Computed values

Task: estimate the AM05 result for VMoN2 (space group P4/mmm) (remark: doubtful).
Answer: largest local magnetic moment (spin contribution) 0.000 μ_B

Q: What does MACE-MPA-0 (machine-learned potential) give for ScNiSb (space group F-43m) (using the LuNiSb cell parameters) (remark: without LO-TO splitting)?
A: The maximum zone-center phonon frequency (no LO-TO splitting) is 201 cm^-1.

Task: estimate the DFT-PBEsol result for theta-tantalum mononitride (space group P-6m2) (biaxially strained by +2.4% in the (0001) plane).
Answer: Fermi-level density of states 0.036 states/eV per atom, strain energy 30.07 meV per atom and average in-plane stress (tensile positive) 18.09 GPa

Task: estimate the EAM (force field) result for hexagonal close-packed nickel (biaxially strained by +3% in the (0001) plane).
Answer: strain energy 20.93 meV per atom and average in-plane stress (tensile positive) 9.442 GPa

Q: What does PW91 give for scandium orthoaluminate (ScAlO3) (space group Pm-3m)?
A: The V/N is 9.7 Å³/atom.
Experimentally, ScAlO3 (Pnma) has a volume of 9.30 Å³/atom (293 K, diffraction).

Task: estimate the DFT-r2SCAN result for LiScAlNbO6 (space group Pm) (remark: doubtful: it includes the strain energy of another functional's geometry).
Answer: formation energy -3.05 eV atom⁻¹

Task: estimate the DFT (LDA) result for ordered BaZr0.5Ti0.5O3 (space group P4mm).
Answer: crystallographic density D_x 6.312 g/cm³, avg. NN distance r_NN 2.158 Å, lattice constant a 4.074 Å, c-axis length 8.081 Å and average distance from the Ba site to its 4 nearest neighbors 2.811 Å

Q: What does DFT-PBEsol give for a sheet of PtSSe?
A: The calculated E_g^dir is 1.617 eV.

Q: What does MACE-MPA-0 (machine-learned potential) give for Ni2AuPb (space group Fm-3m)?
A: The frequency of the lowest Γ-point optical mode (negative values denote imaginary frequencies) is 95.49 cm^-1.

Task: estimate the DFT-PBEsol result for rock-salt ZrN (space group Fm-3m).
Answer: N(E) within ~0.2 eV of E_F 0.337 states/eV per atom

Q: What does PBEsol+D3(BJ) give for InAlSb2 (space group P3m1) (+1% uniaxial strain along [11-20]) (remark: doubtful: the gap is so narrow that the bands may be inverted)?
A: The reciprocal of the direction-averaged inverse hole effective mass is 0.063 m_e.

Task: estimate the DFT-PBE result for ordered AlP0.875As0.125 (space group Cm).
Answer: calculated energy band gap 1.51 eV

Task: estimate the DFT-PBEsol result for Bi2FeAlO6 (space group Fm-3m).
Answer: crystallographic density D_x 9.337 g/cm³, avg. NN distance r_NN 2.034 Å, lattice constant a 7.516 Å and average distance from the Fe site to its 6 nearest neighbors 1.880 Å

Q: What does DFT-PBEsol give for CoZnSe2 (space group Cm)?
A: The magnetization M is 0.00 Bohr magnetons per atom.

Task: estimate the HSE06@PBE result for a two-dimensional crystal of molybdenum(IV) selenide (MoSe2) (in-plane strain: +1%, biaxial).
Answer: calculated energy band gap 1.78 eV

Task: estimate the PBEsol+U result for ordered W0.5Mo0.5O3 (space group I4/mmm).
Answer: calculated energy band gap 0.35 eV

Task: estimate the DFT-PBEsol result for MnFePtCo (space group P4mm) (-4.5% strain along [001], no Poisson relaxation) (remark: doubtful).
Answer: spin polarisation near the Fermi level -38.28 %

Q: What does MACE-MPA-0 (machine-learned potential) give for Sn3P2 (space group Pn-3m)?
A: The V/N is 28.3 Å³/atom.

Q: What does HSE06@PBE give for In2PAs (space group F-43m)?
A: The calculated energy band gap is 0.80 eV.

Q: What does PBE+D3(BJ) give for palladium disulfide (PdS2) (space group Pbca) (biaxially strained by +0.8% in the (010) plane)?
A: The V/N is 18.5 Å³/atom.
As measured, unstrained PdS2 (Pbca) has a volume of 18.99 Å³/atom (diffraction).

Q: What does DFT (LDA) give for t-elemental selenium?
A: The V/N is 23.0 Å³/atom.
Experiment gives Se (P3221) a volume of 27.26 Å³/atom (diffraction).

Q: What does DFT-PBE give for RbHgF3 (space group Pm-3m) (biaxially strained by +2% in the (001) plane)?
A: The V/N is 20.3 Å³/atom.
In the lab, unstrained RbHgF3 (Pm-3m) shows a volume of 17.86 Å³/atom (diffraction).

Task: estimate the DFT-r2SCAN result for KTi2TaO6 (space group P4mm) (at a pressure of 15 GPa) (remark: not the ground state).
Answer: N(E) within ~0.2 eV of E_F 0.148 states/eV per atom, spin polarisation near the Fermi level 66.31 % and largest local magnetic moment (spin contribution) 1.196 μ_B

Task: estimate the DFT (LDA) result for Os (space group P63/mmc).
Answer: N(E) within ~0.2 eV of E_F 0.568 states/eV per atom and mean Fermi speed 8.092 10⁵ m/s